First-principles data

Within r2SCAN+U, monoclinic SrMn4O5 (space group No. 15) is found to have a magnetic moment of 0.00 μB/atom.

Within r2SCAN+D4, wurtzite LiBr (space group No. 186) is found to have a cell volume per atom of 24.7 A^3/atom. Measurements on LiBr (Fm-3m) find a volume of 20.81 Å³/atom (diffraction).

Ti2GaC MAX phase (space group No. 194) (compare: mixture) was studied in LDA against the same mixture, where its ΔE_LDA vs. competing-phase mixture equals -29 meV atom⁻¹.

orthorhombic Sc3Mg2ZrSi4 (space group No. 63) was studied in r²SCAN, where its ΔEf equals -0.70 eV/atom.

hexagonal KPtAs (space group No. 187) was studied in r²SCAN, where its magnetic moment equals 0.00 μB/atom.

Within r²SCAN, trigonal BaZnS2 (space group No. 152) is found to have a ΔEf of -1.66 eV/atom.

Within r2SCAN+U, NaCa5Fe4O10 (space group C2) is found to have a ΔEf of -2.40 eV/atom.

CaSiF6 (space group R-3) was studied in r2SCAN0, where its calculated VBM–CBM gap equals 11.39 eV.

orthorhombic NiO2 (space group No. 64) was studied in r2SCAN+rVV10, where its density ρ equals 5.13 g/cm^3 and its cohesive energy of the solid equals 4.46 eV/atom.

Within r²SCAN, cubic Hf6Pd7Al16 (space group No. 225) is found to have a density ρ of 8.00 g/cm^3, an energy above the lowest-energy combination of other phases of -30 meV atom⁻¹, a cohesive energy of the solid of 5.04 eV/atom and a DOS at the Fermi level of 0.22 per eV per atom.

Within HSEsol, trigonal RbNaCdTe2 (space group No. 156) is found to have a ΔEf of -0.89 eV/atom.

monoclinic La6Ge3I5 (space group No. 12) was studied in GGA-PBE, where its magnetic moment equals 0.00 μB/atom.

Lu2W3O12 (space group R32) was studied in r²SCAN, where its cell volume per atom equals 20.8 A^3/atom.

Within HSE, tetragonal Tl2Cu2TiS4 (space group No. 132) is found to have a calculated direct gap Eg^dir of 2.28 eV.

Within r2SCANh, rhombohedral CsLuO2 (space group No. 166) is found to have a cell volume per atom of 17.6 A^3/atom.

trigonal CaB4O6F2 (space group No. 147) (no spin) was studied in r²SCAN, where its cell volume per atom equals 9.8 A^3/atom.